v2-sregTM gives NiMoO3 (space group #148) a computed band gap Eg of 0.0 eV.
SCAN+rVV10 gives Eu2O2Se (space group #164) (under uniaxial strain of -3% in the [11-20] direction) a computed band gap Eg of 0.0 eV.
WC predicts that AuAlS2 (space group #15) has a computed band gap Eg of 0.7 eV.
DFT-HSE06 predicts that HfPdGe (space group #62) has a computed band gap Eg of 0.0 eV.
optPBE-vdW gives ordered Cs0.5K0.5NbO3 (space group #160) a computed band gap Eg of 2.8 eV.
In the lab, unstrained Y2BiO2 (I4/mmm) shows a band gap of 0 eV (a metal, no gap). DFT-r2SCAN gives Y2BiO2 (space group I4/mmm) (+4.5% uniaxial strain along [100]) a computed band gap Eg of 0.0 eV.
DFT (LDA) predicts that TiSnPtTe6 (space group #156) has a computed band gap Eg of 0.0 eV.
DFT-HSE06 predicts that Ag2ZnSiO4 (space group #121) has a computed band gap Eg of 2.0 eV.
HSE12 predicts that In2Al5As4Bi3 (space group #160) has a computed band gap Eg of 0.0 eV.
HISS gives ordered MgS0.8Te0.2 (space group #119) (+1% biaxial strain parallel to (001)) a computed band gap Eg of 3.0 eV.
In experiments on SnTiO3 (R-3), the band gap is 1.82 eV (powder, diffuse reflectance). DFT-HSE06 predicts that tetragonal SnTiO3 has a computed band gap Eg of 2.1 eV.
DFT-HSE06 predicts that CsMg4PAs2 (space group #123) (under 1.5 GPa pressure) has a computed band gap Eg of 1.8 eV.
When BaAl2S4 (cubic, Pa-3) is measured, the band gap is 4.1 eV. DD-RSH-CAM predicts that BaAl2S4 (barium thioaluminate) (space group #66) has a computed band gap Eg of 5.7 eV.
Experimentally, unstrained Bi4O7 (P-1) has a band gap of 1.82 eV (powder, UV-vis diffuse reflectance). HSE12+SOC predicts that Bi4O7 (space group P-1) (+1% biaxial strain in the (001) plane) has a computed band gap Eg of 2.5 eV.
DFT (LDA) predicts that CaAg5In (space group #119) has a computed band gap Eg of 0.0 eV.
r2SCAN+rVV10+SOC predicts that Pb2TiNbO6 (space group #123) (+2% (001) biaxial strain, out-of-plane dimension fixed) has a computed band gap Eg of 0.0 eV.